DFT-r2SCAN run on K3Co2F7 [I4/mmm] finished: volume per atom = 14.3 Å3/atom
r2SCAN+U run on CrV2O6 [Pc] finished: maximum on-site magnetic moment = 2.33 μ_B, saturation magnetisation μ_0M_s = 0.52 T, magnetic energy difference ΔE = E_other − EFM (lowest-energy other order) = 1.1 meV per magnetic atom
r2SCAN+U run on CoNiLa₂O₆ [P2₁/c] finished: magnetic moment = 0.30 Bohr magnetons per atom
DFT-r2SCAN run on LuSc2RhC4 [C2/m] finished: calculated VBM–CBM gap = 0.00 eV
DFT-r2SCAN run on TiCdCs₂Te₄ [I4̄2m] finished: volume per atom = 39.3 Å3/atom
r2SCAN+U run on TcNiAc₂O₆ [P2₁] finished: volume per atom = 13.1 Å3/atom
DFT-r2SCAN run on Ru₂EuSb₂ [I4/mmm] finished: bulk modulus K = 95 GPa
DFT-PBEsol run on HfO2 [C2/m] finished: mass per unit volume = 6.81 g/cm³; vs experimental value: HfO2 (phase not stated): density 10 g/cm³
DFT-r2SCAN run on BiPd₅RhGd [P4/mmm] finished: magnetic moment = 0.00 Bohr magnetons per atom
DFT-PBE run on orthorhombic InAgS₂ finished: calculated VBM–CBM gap = 0.46 eV; vs experimental value: band gap 1.98 eV (300 K, polarized electroreflectance)
DFT-r2SCAN run on Pd₉Fe₂Li₉ [P4mm] finished: formation energy per atom = -0.34 eV atom⁻¹
r2SCAN+U run on W₂Cl₆F [P4₂/mmc] finished: formation energy per atom = -1.19 eV atom⁻¹
derived from G0W0@HSE06 run on LaBa₂KS₄ [Cmmm], start: HSE06 finished: G0W0 correction to the HSE06 band gap = 0.91 eV
DFT-r2SCAN run on Cu₄KAs₂ [R3̄m] finished: mass per unit volume = 5.90 g/cm³, formation energy ΔEcp relative to the most competing phases = -22 meV atom⁻¹, cohesion energy = 3.39 eV atom⁻¹, D(EF) = 0.28 per eV per atom
DFT-r2SCAN run on ZrH [Pnma] finished: mass per unit volume = 5.87 g/cm³, formation energy ΔEcp relative to the most competing phases = 131 meV atom⁻¹, cohesion energy = 4.37 eV atom⁻¹, D(EF) = 0.65 per eV per atom
DFT-r2SCAN run on Cr₂CuSe₃Br [R3̄m] finished: magnetic moment = 0.86 Bohr magnetons per atom; vs experimental value: Cr2CuSe3Br (spinel, Fd-3m): saturation moment per atom 0.75 μB
DFT-r2SCAN run on Os₄EuB₄ [P4₂/nmc] finished: formation energy per atom = -0.18 eV atom⁻¹
r2SCANh run on TiCs₂O₂S [Cmcm] finished: formation energy per atom = -2.36 eV atom⁻¹
DFT-r2SCAN run on HfNbGaC [R3m] finished: volume per atom = 15.2 Å3/atom
DFT-PBE run on Mn₂Gd₂I [P6₃/mmc] finished: formation energy per atom = -0.39 eV atom⁻¹
r2SCAN+D4 run on ordered Se₄I₀.₅Br₀.₅ [P1] finished: total (electronic + ionic) dielectric constant = 9.9
DFT-r2SCAN run on NpLuN₂ [P4/nmm] (remark: the magnetic order is undecided) finished: maximum on-site magnetic moment = 2.94 μ_B, saturation magnetisation μ_0M_s = 0.00 T, modulus of the electron spin polarization P(EF) = 0.0 %, magnetic energy difference ΔE = E_other − EFM (lowest-energy other order) = -1 meV per magnetic atom
LDA against the same mixture run on OsLaI [P3̄m1], compare: mixture finished: formation energy with respect to competing phases (LDA) = 87 meV atom⁻¹
r2SCAN+U run on MnOHCl [P6₃mc] finished: volume per atom = 13.9 Å3/atom